1. In4 S1 Se2 Te1 (P3m1): PBE+D3(BJ) cell volume per atom 29.6 Å³ per atom
2. Cd2 S1 Se1 (P3m1): SevenNet-0 (machine-learned potential) cell volume per atom 28.1 Å³ per atom
3. Mn2 P1 (P-62m), spin polarization neglected: LAK (remark: doubtful: it includes the strain energy of another functional's geometry) ΔE vs. FM start 868.2 meV per Mn atom
4. hcp Ta (P63/mmc): EAM (force field) (remark: doubtful: it relaxed to a cell whose proportions differ from the given one's by over 8%) cell volume per atom 17.7 Å³ per atom; vs experiment: Ta (P-421m): volume 18.44 Å³/atom (295 K, diffraction)
5. orthorhombic LiInS2: MACE-MPA-0 (machine-learned potential) (remark: without LO-TO splitting) highest optical phonon frequency at Γ 371 cm-1; vs experiment: highest zone-centre phonon 400 cm⁻¹ (at room temperature, by infrared reflectivity, on a single crystal)
6. rutile SnO2 (P42/mnm): PBE (remark: without LO-TO splitting) highest optical phonon frequency at Γ 707 cm-1; vs experiment: highest zone-centre phonon 777 cm⁻¹ (rutile, single crystal, B2g mode)
7. Ba2 O8 Te1 W1 (I-4): LAK electron effective mass m* 0.89 mₑ
8. CaSc2Si2 (P4mm): PET-OMAD-S (machine-learned potential) cell volume per atom 28.9 Å³ per atom
9. Re1 S4 W1 (P-6m2), under 1.5 GPa: optB88-vdW cell volume per atom 17.8 Å³ per atom
10. Mn1 O6 Pb2 Ti1 (P4/mmm): PBE+rVV10L near-Fermi-level density of states (DOS, window half-width ≈ 0.2 eV) 0.123 states/eV per atom, spin polarisation near the Fermi level 90.70 %, largest single-site spin moment (m_max) 2.622 μB
11. Au5 Br4 H1 (I4/mmm): PBE+D3(BJ) cell volume per atom 26.7 Å³ per atom
12. Hg3 P2 (Pn-3m): LAK near-Fermi-level density of states (DOS, window half-width ≈ 0.2 eV) 0.328 states/eV per atom
13. MoO2 (P42/mnm), on the lattice of MnO2: PBE theoretical energy band gap 0.00 eV
14. Au1 Li1 Te1 (P6_3/mmc): r²SCAN+SOC cell volume per atom 23.8 Å³ per atom
15. Co1 Fe2 Pt1 (I4/mmm): SevenNet-0 (machine-learned potential) softest optical mode frequency at q = 0 (negative if unstable) 103.7 cm-1
16. Cd7 S8 Zn1 (P3m1), biaxially strained by -0.8% in the (11-20) plane: PBEsol lattice parameter a 4.056 angstrom, c-axis lattice parameter 26.47 angstrom, D_calc 4.842 g/cm3, average nearest-neighbor distance 2.473 angstrom, minimum first-shell coordination distance d_min of S 2.319 angstrom, longest S–X distance (X = first-shell neighbor) 2.517 angstrom
17. Ba1 Hf2 O6 Sr1 (I-42m): PBE cell volume per atom 14.4 Å³ per atom
18. ZrWC2 (P-6m2): LDA cell volume per atom 10.9 Å³ per atom
19. Fe4CoPtNi2 (P4/mmm): EAM (force field) Voigt–Reuss–Hill shear modulus 44.98 GPa, VRH Young's modulus 123.1 GPa, C11 173.8 GPa, C12 149.2 GPa, C13 146.5 GPa, C33 173.9 GPa
20. Mn1 Se1 (P6_3/mmc): r2SCAN (remark: not the ground state; doubtful: it relaxed to a cell whose proportions differ from the given one's by over 8%; without LO-TO splitting) highest optical phonon frequency at Γ 243 cm-1
21. Pb1 S2 Se2 Ti1 (P3m1), biaxially strained by +0.75% in the (0001) plane: rev-vdW-DF2 near-Fermi-level density of states (DOS, window half-width ≈ 0.2 eV) 0.308 states/eV per atom
22. Ba3HfPb2O9 (P4/mmm): PBE formation energy per atom -2.20 eV/atom
23. BaSrTi2O6 (I4mm), -1.2% biaxial strain in the (001) plane: PBEsol electron effective mass m* 0.57 mₑ
24. Al1 Br1 P1 Rb1 (Cc), biaxially strained by +1% in the (100) plane: HSE06 theoretical energy band gap 2.87 eV